We ran PBE on potassium copper arsenide (K9Cu2As4) (No. 166) and found that its volume is 34.1 Å³/atom.

We ran r2SCAN+U on hematite (Fe2O3) and found that its lead of the best altermagnetic order over the best other is 82.9 meV per magnetic atom.

We ran PBEsol on Zr9O (C2/m) and found that its calculated band gap is 0.00 eV.

We ran PBE on sodium niobium oxide (NaNbO3) (No. 10) and found that its volume is 13.2 Å³/atom. Measurements on NaNbO3 (Pbcm) find a volume of 11.92 Å³/atom (diffraction).

We ran PBE on gadolinium vanadium boride (GdV2B6) (No. 71) and found that its formation energy is -0.69 eV/atom.

We ran r2SCAN+rVV10 on lithium barium europium antimonide (Li2BaEuSb2) (No. 164) and found that its shear modulus is 27.9 GPa and its Young's modulus is 66 GPa.

We ran PBEsol+DMFT at 600 K with a fixed double counting on NiAs-type TiSb and found that its magnetic ions' share of the states at the poorer edge of the gap by DMFT, taken as 0 if there is no gap or a wide band sets it is 0.0 %.

When ZrSe2S (No. 11) is calculated with HSE06, the magnetic moment is 0.00 μB/atom.